Simulation summary

- MoReS2Se2, sheet: rSCAN N(E) within ~0.2 eV of E$_F$ 0.454 states/eV per atom
- Ta$_2$Nb$_4$AsP$_5$ (space group Imm2, #44), (001) plane strained biaxially by -1.5%: PET-OMAD-S (machine-learned potential) atomic volume 15.6 Å³ per atom
- Ge$_3$Si$_3$N$_8$ (space group C2, #5): r2SCAN meta-GGA (remark: doubtful) m$_h$* (harmonic average over directions) 1.445 m_0
- AuPb$_4$ (space group Fd-3m, #227): DFT (PBEsol) formation enthalpy 0.25 eV per atom
- CrMoO6 (space group P4mm): DFT (PBEsol) formation enthalpy -1.75 eV per atom
- RbCuO (space group I4/mmm): DFT (PBEsol) (remark: doubtful) m$_h$* (harmonic average over directions) 5.056 m_0
- BaSrHf2O6 (space group P4/mmm): PET-OMat-S (machine-learned potential) atomic volume 14.5 Å³ per atom
- CuAlSSe (space group R3m), -0.75% biaxial strain in the (11-20) plane: PET-MAD-S 1.6 (machine-learned potential) atomic volume 19.9 Å³ per atom
- InSbPAs (space group Pmm2, #25), (010) plane strained biaxially by +0.75%: DFT (PBE) strain energy 0.637 meV atom⁻¹, ⟨σ$_∥$⟩ (tension positive) 0.415 GPa
- IrGe (space group Pnma, #62), (001) plane strained biaxially by -1%: PET-OMat-S (machine-learned potential) atomic volume 15.9 Å³ per atom [experiment: unstrained IrGe (Pnma): volume = 15.37 Å³/atom (diffraction)]
- FeSbO$_4$ (iron antimonate) (space group F222, #22), (100) plane strained biaxially by +0.8%: DFT (PBE) atomic volume 13.0 Å³ per atom
- InGaTe$_2$ (space group P-6m2, #187): PET-OMAD-S+D3(BJ) (machine-learned potential) atomic volume 30.3 Å³ per atom
- FeCo3 (space group Cmmm), -2.4% biaxial strain in the (001) plane: MEAM (force field) strain energy 16.31 meV atom⁻¹, ⟨σ$_∥$⟩ (tension positive) -9.795 GPa
- Sc$_3$InN$_4$ (space group C2/m, #12), (001) plane strained biaxially by +1.5%: PET-OMat-S (machine-learned potential) strain energy 5.772 meV atom⁻¹, ⟨σ$_∥$⟩ (tension positive) 5.043 GPa
- wurtzite ZnS (space group P63mc): PBE0 computed smallest valence-to-conduction band gap at the same k-point 3.993 eV [experiment: band gap = 3.91 eV (2H, 2 K, gap at Gamma)]
- Cd2ZnO3 (space group P-6m2): SCAN N(E) within ~0.4 eV of E$_F$ 0.135 states/eV per atom
- WMn$_2$Al (space group Fm-3m, #225): r2SCAN meta-GGA N(E) within ~0.2 eV of E$_F$ 0.381 states/eV per atom, ⟨v$_F$⟩ 3.711 10⁵ m/s, spin polarization P close to the Fermi level 7.62 %, max. atomic spin moment m$_s$ 3.246 μ_B
- HfTi2ZrO8 (space group Pmm2), +3.6% shear strain between [010] and [001]: DFT (PBEsol) conduction-band effective mass 0.72 m_0
- GeS$_2$ (germanium disulfide) (space group Ibam, #72), (001) plane strained biaxially by +1.2%: rVV10 atomic volume 26.5 Å³ per atom [experiment: unstrained GeS2 (I-42d): volume = 22.88 Å³/atom (diffraction)]
- wurtzite MgO (space group P63mc): GW (G0W0 from PBE) computed smallest valence-to-conduction band gap at the same k-point 5.559 eV [experiment: MgO (rocksalt, Fm-3m): band gap = 7.5 eV (approximate value)]
- PbHfS$_3$ (space group Pnma, #62), -1.5% strain applied along the [010] axis: DFT (PBE) strain energy 1.699 meV atom⁻¹, applied uniaxial stress (σ > 0 for tension) -1.424 GPa
- Li$_2$Zn$_2$GaSb (space group R3m, #160): MACE-MPA-0 (machine-learned potential) atomic volume 19.5 Å³ per atom
- HfWTi$_2$O$_8$ (space group Cmmm, #65), -2% strain applied along the [100] axis: HSEsol total magnetic moment per atom 0.17 μB/atom
- Ru$_4$Ge$_3$Sn (space group R3, #146): PET-OMat-S (machine-learned potential) formation enthalpy -0.16 eV per atom